Q: What does r2SCAN give for the (001) surface of ZrTiAs [I4/mmm]?
A: The vacuum work function is 2.9 eV.

Q: What does r2SCAN give for monoclinic indium tantalate?
A: The optical dielectric constant is 4.49, the minimum optical phonon frequency at q = 0 is 108 cm^-1 and the highest phonon frequency at Γ with the non-analytical term correction is 820 cm^-1.

Task: estimate the r2SCAN result for TmAgSi [P-62m].
Answer: compression modulus 101 GPa

Q: What does r2SCAN+rVV10 give for BaMn2O4 [P21/c, monoclinic]?
A: The mean atomic volume is 14 Å3/atom.

Task: estimate the r2SCAN result for HgCd2Se3 [Cc, monoclinic].
Answer: shear modulus of elasticity 15 GPa and E 40 GPa

In experiments on Cu2ZnSiS4 (Pmn21), the volume is 18.26 Å³/atom (296 K, diffraction).
Task: estimate the r2SCAN result for Cu2ZnSiS4 [Pc].
Answer: mean atomic volume 18 Å3/atom

Task: estimate the r2SCAN result for the (001) facet of Mg2HfZr2 [I4/mmm, tetragonal].
Answer: specific surface energy 0.8 J/m^2

Task: estimate the r2SCAN+rVV10 result for KAs4O6(N3) [P6/mmm, hexagonal].
Answer: mean atomic volume 16 Å3/atom

Task: estimate the r2SCAN result for the (112) facet of Gd2Tl3Sn3 [Pmmm, orthorhombic] (remark: on (112), next to Gd, Sn and Tl).
Answer: E_ads(dissociated H2, adjacent fragments, r2SCAN) 0.54 eV

Task: estimate the r2SCAN result for YTa3N6 [P21/m, monoclinic].
Answer: mean atomic volume 11 Å3/atom

Q: What does r2SCAN+U give for CaV3O5 [P21/m, monoclinic]?
A: The shear modulus of elasticity is 90 GPa and the E is 230 GPa.

Task: estimate the r2SCAN+rVV10 result for Sr2CdBi2 [Cmc21] (remark: another defect is cheaper).
Answer: lowest E_f (antisite pair) 1.87 eV

Q: What does evGW0 from r2SCAN give for W(N3)6 [P-3]?
A: The minimum direct band gap (evGW0) is 3.85 eV.

Q: What does r2SCAN give for NdNi6Ge4 [P-6m2, hexagonal]?
A: The shear modulus of elasticity is 60 GPa and the E is 160 GPa.

Q: What does r2SCAN give for KYCu2O4 [P4/mmm, tetragonal]?
A: The compression modulus is 99 GPa.

Q: What does r2SCAN+U+rVV10 give for ZnMn2O6 [P-31m, trigonal]?
A: The ρ is 5.19 g/cm³ and the DOS at EF is 0.263 per eV per atom.

Q: What does r2SCAN give for the (112) surface of Ir2Si [Pnma]?
A: The vacuum work function is 5.0 eV.

Q: What does r2SCAN, against HSE06's band edges give for Co at an interstitial site (Co_i) in alpha-strontium metasilicate?
A: The depth of the donor charge transition level from the CBM is 1.25 eV, the acceptor ionisation energy (EA − EV) is 5.35 eV and the ionisation energy of the defect's deepest level with respect to the closer band edge is 2.75 eV.

Q: What does r2SCAN give for a neutral O vacancy in NiWO4 [P2/c]?
A: The M_tot(with vacancy) − M_tot(pristine) is 0.00 μ_B.

Experiment gives CaNb2O6 (Pbcn) a formation enthalpy of -3.0807 eV/atom (298 K).
Q: What does r2SCAN give for CaNb2O6 [C2/m]?
A: The E_form is -3.1 eV per atom.

Q: What does HSE06 give for BaTi5O11 (barium pentatitanate) [P21/c, monoclinic]?
A: The calculated bandgap is 4.3 eV.

Task: estimate the r2SCAN result for the (01-12) facet of SrHf(BO3)2 [R-3, rhombohedral].
Answer: specific surface energy 0.8 J/m^2

Q: What does RPBE give for the (010) facet of Y4Al3Si [Imm2, orthorhombic] (slab: large)?
A: The E_ads of CH3 (RPBE) is -0.04 eV.

Task: estimate the r2SCAN+rVV10 result for CrTeCl [Pmmn, orthorhombic].
Answer: mean surface energy of the equilibrium morphology 0.27 J/m^2, percentage area of the main crystallographic form in the equilibrium habit 54 %, flatness of the crystal's equilibrium form 2.58, elongation of the equilibrium crystal shape 1.14, Wulff shape sphericity Ψ 0.76 and formation energy ΔEf for a 5 nm crystallite -0.855 eV per atom